| Compound | Symmetry | Case | Functional | Result | experiment |
|---|---|---|---|---|---|
| In4P3As | No. 8 | +0.5% isotropic strain within the (001) plane | rSCAN | theoretical energy gap 0.75 eV | - |
| Sm2Fe15In2 | No. 166 | - | DFT-PBE | a 8.726 Å; unit-cell parameter c 12.56 Å | - |
| GeHf2N4 | No. 6 | - | PET-OMat-S (machine-learned potential) | formation energy per atom -1.02 eV per atom | - |
| MgScS2I | No. 119 | - | r²SCANh | theoretical minimum direct energy gap 3.238 eV | - |
| orthorhombic La2TiO5 | - | uniaxially strained by +1.6% along [100] | DFT-r2SCAN | largest Ti–ligand distance in the first coordination shell 2.023 Å; avg. transverse strain ε_T -0.534 % | - |
| ZnSnO2 | No. 99 | - | vdW-DF2 | formation energy per atom -1.39 eV per atom | - |
| M-YTaO4 | - | - | RPBE | theoretical energy gap 4.09 eV | band gap 5.0 eV (transmittance) |
| TiBiFe2O6 | R3 | - | DFT-PBE | a 5.335 Å; unit-cell parameter c 14.36 Å; mass density 6.538 g cm⁻³; mean nearest-neighbour distance 1.999 Å; d_min(Fe–first shell) 1.971 Å; largest Fe–ligand distance in the first coordination shell 2.223 Å | - |